[DFT-PBEsol] face-centered cubic Ni, (111) facet, 6.0 Å thick layer: workfunction = 5.20 eV [experiment: work function 5.35 eV (fcc, (111) face)]
[DFT-PBE] hcp K (P63/mmc), (0001) surface, 15.6 Å film (remark: doubtful): ⟨dNN⟩ = 4.673 Å, minimum distance between any two atoms = 4.673 Å
[PBEsol+D3(BJ)] hcp Cu (P6_3/mmc, hexagonal), (10-11) facet, 3.9 Å thick layer: workfunction = 4.82 eV [experiment: Cu (Fm-3m): work function 4.4 eV (clean surface)]
[DFT-r2SCAN] monoclinic ordered Ge0.5Si2.5N4 (Pm, monoclinic): theoretical largest spacing between adjacent energy levels near the Fermi level = 4.496 eV, theoretical HOMO-LUMO energy gap ΔEHL = 4.496 eV
[DFT-PBEsol] zinc-blende GaP (F-43m): V/N = 20.1 A^3/atom [experiment: volume 20.24 Å³/atom (diffraction)]
[DFT-PBEsol] orthorhombic NbWMo (Fmm2, orthorhombic), (010) facet, 6.8 Å thick layer: electronic density of states near the Fermi level (within about 0.2 eV) = 1.093 states/eV per atom
[HSE06@PBE] monoclinic ordered Sn0.5Si0.5O2 (P2_1, monoclinic): theoretical largest spacing between adjacent energy levels near the Fermi level = 4.253 eV, theoretical HOMO-LUMO energy gap ΔEHL = 4.253 eV
[DFT-PBEsol] monoclinic ordered Al0.25Ga0.75P0.5As0.5 (Pm, monoclinic) (remark: doubtful): mean high-frequency relative permittivity = 10.98, directionally averaged long-wavelength refractive index = 3.314
[DFT (LDA)] cubic Ti2C (Fd-3m, cubic), (001) facet, 4.3 Å thick layer: surface formation energy = 2.29 J m-2
[rev-vdW-DF2] orthorhombic Ge2NCl (Pmn2_1, orthorhombic): average electron effective mass = 0.41 mₑ
[Stillinger-Weber (force field)] cubic ordered Zn0.25Hg0.75Te (P-43m, cubic): V/N = 32.3 A^3/atom
[SCAN] Hg2Zn3S2Se3 (Cm), Al substituting for Hg (next to 3 S and 1 Se), 1 in 6 (remark: doubtful: the moment doesn't fit the electron count, so bands are partly filled on this k-mesh): total spin magnetic moment of the cell = 0.670 μB, maximum site-projected spin moment = 0.069 μB
[DFT (LDA)] monoclinic Sn3PtSe8 (C2/m, monoclinic) (remark: doubtful: it includes the strain energy of another functional's geometry): E_form = -0.36 eV atom⁻¹
[DFT-r2SCAN] orthorhombic Al3P2As (Imm2, orthorhombic), (010) facet, 11.8 Å thick layer: electron affinity (EA) = 4.35 eV
[PBE+D3(BJ)] α-quartz GeO2 (P3_221, trigonal), (0001) facet, 5.7 Å thick layer: ionisation energy = 8.09 eV
[DFT (LDA)] galena (PbS): theoretical bandgap = 0.30 eV [experiment: band gap 0.41 eV (bulk)]
[PET-OMAD-S (machine-learned potential)] trigonal ordered In0.25Ga0.75Se0.25S0.75 (P3m1, trigonal), point defect In_{Ga}⁰ (site 1 of 3), 32-atom host supercell, chemical potentials taken from the elemental phases (remark: doubtful: it includes the strain energy of another functional's geometry): ΔEf = 0.29 eV
[PET-OMat-S (machine-learned potential)] Al3As2Sb (Imm2): V/N = 25.6 A^3/atom
[DFT-PBEsol] SmOCl (P4/nmm), (100) surface, 3.9 Å film (remark: doubtful: the cell isn't fully relaxed): electron affinity (EA) = 5.61 eV
[DFT (LDA)] NbRu2Al (P4/mmm), (110) surface, 6.5 Å film: workfunction = 4.91 eV
[DFT-r2SCAN] rhombohedral K4ZnAs2 (R-3m, rhombohedral), (11-20) facet, 14.2 Å thick layer (remark: doubtful: it includes the strain energy of another functional's geometry): surface formation energy = 0.34 J m-2
[DFT-PBEsol] monoclinic PtNiSi2 (Pm, monoclinic), point defect Ge_{Si} (next to 2 Ni, 4 Pt and 5 Si), with 8.33% germanium: electronic density of states near the Fermi level (within about 0.4 eV) = 0.284 states/eV per atom
[Stillinger-Weber (force field)] MoSTe, 2D form: mean in-plane stiffness (2D Young's modulus) = 75.23 N/m
[HSE06@PBE] zinc-blende GaN (F-43m), (110) surface, 9.5 Å film: theoretical bandgap = 2.79 eV [experiment: bulk GaN (zincblende, F-43m): band gap 3.3 eV (0 K)]
[AM05] orthorhombic YAlO3 (Pnma, orthorhombic), point defect Al_{Y}⁰, 40 atoms per supercell: theoretical largest spacing between adjacent energy levels near the Fermi level = 5.022 eV, theoretical HOMO-LUMO energy gap ΔEHL = 5.022 eV
[DFT-PBEsol] orthorhombic ordered W0.6Mo0.4 (Fmmm, orthorhombic), (010) facet, 4.5 Å thick layer: surface formation energy = 3.24 J m-2
[BLYP] trigonal MnTiP2 (P-3m1, trigonal): net spin moment = 0.60 μ_B/atom
[DFT-PBE] InGaAl2N4 (Pm), neutral Ga vacancy, 32-atom cell, from the pure elements: ΔEf = 6.99 eV
[Buckingham (force field)] TiO2 (Pnma), (001) surface, 4.5 Å film: surface formation energy = 0.73 J m-2 [experiment: TiO2 (rutile, P42/mnm): mean surface energy 2.2 J/m² (anhydrous surface)]
[HSE06@PBE] Sn2GeSeTe2 (P3m1), (11-20) surface, 6.4 Å film: theoretical direct band gap = 0.862 eV
[PET-OMat-S (machine-learned potential)] NaLiTa2O6 (R3), Mg substituting for Li, 1 in 4: substitution energy = -0.35 eV
[r2SCAN+rVV10] tetragonal SrScSi4 (I-4m2, tetragonal) (remark: doubtful: it includes the strain energy of another functional's geometry): E_form = -0.37 eV atom⁻¹